Computed values

r2SCAN+D3(BJ) gives vacancy-ordered double perovskite Rb2SnCl6 (space group Fm-3m) (+2% uniaxial strain along [001], other dimensions held) (remark: without LO-TO splitting) a highest zone-center phonon frequency of 311 cm-1. Measurements on unstrained Rb2SnCl6 (Fm-3m) find a highest zone-centre phonon of 318.2 cm⁻¹ (single crystal, 295 K, Raman).

r²SCAN gives InGa5P3Sb3 (space group P3m1) (-1% biaxial strain in the (11-20) plane) (remark: without LO-TO splitting) a highest zone-center phonon frequency of 364 cm-1.

r²SCAN predicts that AgTaCl6 (space group R-3) (+1.5% biaxial strain in the (0001) plane) (remark: without LO-TO splitting) has a highest zone-center phonon frequency of 376 cm-1.

PBEsol gives La₂AsS (space group No. 123) (remark: without LO-TO splitting) a highest zone-center phonon frequency of 228 cm-1.